Compound & Symmetry & System & Method & Remark & IP [eV] & experimental value \\
\hline
MgCd3S2Se2 & R3m & (11-20) surface, 4.2 Å film & HSE03 & - & 6.48 & - \\
ZrTeSe4 & C2/m & sheet, 1 layer & TM & - & 5.66 & - \\
AlSb(100) & P4$_{2}$/mnm & 18.7 Å thick layer & PBEsol+D3(BJ) & - & 5.00 & AlSb (phase not stated): ionisation energy = 5.22 eV (photothreshold) \\
RaCd2As2 & P-3m1 & (11-20) surface, 9.1 Å film & r2SCAN+rVV10 & - & 3.89 & - \\
YSbS3 & P21/m & (010) surface, 10.1 Å film & r²SCAN & - & 5.15 & - \\
N$_{2}$SZr$_{2}$(11$\bar{2}$0) & P$\bar{3}$m1 & 3.6 Å thick layer & HSE06 & - & 5.24 & - \\
zinc-blende InP & F-43m & (110) surface, 14.5 Å film & PBEsol & - & 5.18 & ionisation energy = 5.85 eV ((110) face, photoemission) \\
Hf2TiO6 & P42/mnm & (001) surface, 14.0 Å film & HISS & - & 6.04 & - \\
C$_{2}$CsPtRb(11$\bar{2}$0) & P3m1 & 11.0 Å thick layer & PBEsol & - & 2.09 & - \\
F$_{6}$RaSr$_{2}$(100) & I4/mmm & 8.4 Å thick layer & r²SCAN & - & 6.77 & - \\
CdSnSb2 & - & (110) film, about 14 Å thick, with P for the outermost Sb & HSE06 & - & 4.97 & - \\
Se$_{3}$Sn$_{2}$(0001) & R$\bar{3}$c & 13.0 Å thick layer & HSE06 & doubtful: this k-mesh is coarse for a metal & 5.18 & - \\
MgZn2Te3 & Cmc21 & (010) surface, 11.4 Å film & HSE06 & - & 5.80 & - \\
AsLi$_{2}$S$_{4}$Tl(100) & I$\bar{4}$2m & 9.9 Å thick layer & rev-vdW-DF2 & - & 6.01 & - \\
MoSSe$_{3}$W & Pm & atomically thin sheet, number of layers: 2 & r2SCAN+D3(BJ) & doubtful & 5.57 & - \\
GeN$_{4}$Si$_{2}$(010) & P2$_{1}$/m & 5.9 Å thick layer & HSE06 & - & 6.95 & - \\
H$_{2}$S$_{2}$Sr & P$\bar{3}$m1 & atomically thin sheet, 1 layer thick & HSEsol & - & 5.98 & - \\
Hf$_{4}$S$_{4}$Se$_{6}$Zr & Cm & atomically thin sheet, 1 layer thick & optB88-vdW & - & 6.09 & - \\
GaIn$_{3}$SSe$_{3}$ & - & Zn$_\text{Ga}$ center in a sheet, 1 in every 4 substituted & PBEsol & doubtful & 5.68 & - \\
Cl$_{6}$InNiRb(11$\bar{2}$0) & P312 & 12.7 Å thick layer & r²SCAN & - & 7.02 & - \\
O$_{3}$PdSe & C2/m & atomically thin sheet, number of layers: 3 & rVV10 & - & 5.11 & - \\
ordered Sn$_{0.5}$Ge$_{0.5}$Se$_{2}$ & C2/c & atomically thin sheet, number of layers: 2 & N12 & - & 5.55 & - \\
In2TeS & - & P substituting for S in a sheet, 1 in 9 & HSE12 & doubtful & 6.25 & - \\
IrNaS$_{2}$(10$\bar{1}$0) & P$\bar{3}$m1 & 6.3 Å thick layer & PBEsol & - & 4.86 & - \\